First-principles data

r²SCAN predicts that monoclinic Zr$_{2}$GaSi in #11 has a ⟨q$_{Bader}$⟩(Zr) of 1.35 e, a ⟨q$_{Bader}$⟩(Ga) of -1.15 e and a ⟨q$_{Bader}$⟩(Si) of -1.55 e.

r²SCAN+U predicts that orthorhombic BiMoO$_{4}$ in #63 has a number of electrons in occupied 6s states per Bi atom of 1.8, a DOS-weighted average of E − E$_{F}$ over occupied Bi 6s states of -9.91 eV, a number of electrons in occupied 6p states per Bi atom of 1.3, a DOS-weighted average of E − E$_{F}$ over occupied Bi 6p states of -5.26 eV, a number of electrons in occupied 4d states per Mo atom of 3.5 and a DOS-weighted average of E − E$_{F}$ over occupied Mo 4d states of -5.47 eV.

r²SCAN+rVV10 gives MnC₆H₂O₄N₂·2H₂O in P1̄ an average Bader volume per Mn atom of 10.5 Å³, an average Bader volume per C atom of 7.3 Å³, an average Bader volume per O atom of 16.5 Å³, an average Bader volume per N atom of 13.4 Å³ and an average Bader volume per H atom of 2.8 Å³.

r²SCAN+rVV10 predicts that monoclinic NdPmBr$_{3}$ in #12 has an atomic volume of 31.6 Å³/atom.

r²SCAN+U gives monoclinic Ba$_{2}$CuCr$_{2}$F$_{14}$ in #15 a shortest Cr–F distance of 1.76 Å, a shortest Cu–F distance of 1.83 Å and a shortest Ba–F distance of 2.58 Å.

r²SCAN predicts that orthorhombic Y$_{3}$Mg$_{4}$Pt$_{4}$ in #71 has an Y-4d N(E$_{F}$) per eV per Y atom of 0.77 and a Pt-5d N(E$_{F}$) per eV per Pt atom of 0.13.

r²SCAN predicts that orthorhombic Sr$_{5}$Al$_{2}$Si$_{2}$N$_{8}$ in #60 has a conduction-band effective mass of 1.50 m0.

r²SCAN+rVV10 shifted to the HSE06 gap gives CoTa2S6 in C2/m a calculated absorption edge offset above E$_{g}$ of 0.32 eV, an E$_{onset}$ (direct absorption, α = 10/μm) of 0.85 eV, a 589 nm absorption coefficient due to k-conserving transitions of 22 per μm and an ideal solar cell efficiency for a 0.5 μm thick absorber with direct absorption only of 10.1 %.

r²SCAN+rVV10 predicts that monoclinic K$_{2}$SbBr$_{5}$ in #5 has an electron DOS mass m$_{de}$ of 3.8 m0, an effective density of states in the conduction band at room temperature of 1.8e+20 per cm³, an energy difference between the first and second conduction bands of 1.59 eV, an effective mass of a hole (m*$_{h}$) of 1.5 m0, a m$_{h}$* (DOS) of 3.3 m0 and an effective density of states for holes at room temperature of 1.5e+20 per cm³.

r²SCAN predicts that MnSc3Hf3N8 in R-3m has a ħω_p of 3.47 eV, an rms Fermi velocity ⟨v_F²⟩^(1/2) of 6.94 ×10⁵ m/s, a ρλ of 29.0 ×10⁻¹⁶ Ω m², a lowest plasma frequency ω$_{p}$ of 3.43 eV, a maximum Drude plasma frequency of 3.53 eV and a figure of merit ρλ along the optimal transport axis of 27.9 ×10⁻¹⁶ Ω m².

r²SCAN predicts that monoclinic CuInMo$_{2}$O$_{8}$ in #15 has an EFG V$_{zz}$ (Cu) of -1.10 ×10²¹ V/m², a Cu quadrupolar asymmetry parameter η$_{Q}$ of 0.06, a Cu quadrupolar coupling constant C$_{Q}$ (absolute value) of 5.86 MHz, a highest Cu NQR frequency of 2.93 MHz, an EFG V$_{zz}$ (In) of 4.96 ×10²¹ V/m² and an In quadrupolar asymmetry parameter η$_{Q}$ of 0.64.

r²SCAN+rVV10 gives monoclinic BaN in #12 a smallest nitrogen–nitrogen separation d$_{min}$ of 1.31 Å and a shortest Ba–N distance of 2.57 Å.

r²SCAN+U gives distorted infinite-layer CaFeO$_{2}$ an EFG V$_{zz}$ (Ca) of 1.58 ×10²¹ V/m², a Ca quadrupolar asymmetry parameter η$_{Q}$ of 0.26, a Ca quadrupolar coupling constant C$_{Q}$ (absolute value) of 1.56 MHz, a highest Ca NQR frequency of 0.332 MHz, an EFG V$_{zz}$ (Fe) of -0.65 ×10²¹ V/m² and a Fe quadrupolar asymmetry parameter η$_{Q}$ of 0.00.

r²SCAN predicts that CuO in P42/mmc has a modulus of rigidity of 29.5 GPa, an elastic modulus of 83.5 GPa, a Poisson's ratio ν of 0.42, a density ρ of 6.14 g cm⁻³, a bulk modulus of 159 GPa and a Ranganathan–Ostoja-Starzewski anisotropy index of 15. Experiment gives CuO (C2/c) a shear modulus of 47 GPa (polycrystal, measured elastic data extrapolated to full density), a Young's modulus of 125 GPa (polycrystal, measured elastic data extrapolated to full density) and a Poisson's ratio of 0.31 (polycrystal, measured elastic data extrapolated to full density). Experiment gives CuO (tenorite, C2/c) a density of 6.509 g/cm³ (X-ray).

r²SCAN predicts that hexagonal Ca$_{3}$AuAl$_{3}$Si$_{2}$ in #189 has an average Bader volume per Ca atom of 13.4 Å³, an average Bader volume per Au atom of 36.8 Å³, an average Bader volume per Al atom of 12.7 Å³ and an average Bader volume per Si atom of 33.8 Å³.

r²SCAN gives tetragonal Sr$_{2}$Zn$_{3}$Ga$_{5}$ in #115 an imaginary part of the interband dielectric function at 0.5 eV of 61, an imaginary part of the interband dielectric function at 0.75 eV of 34, an imaginary part of the interband dielectric function at 1 eV of 25, an imaginary part of the interband dielectric function at 1.25 eV of 18, an imaginary part of the interband dielectric function at 1.5 eV of 14 and an imaginary part of the interband dielectric function at 2 eV of 22.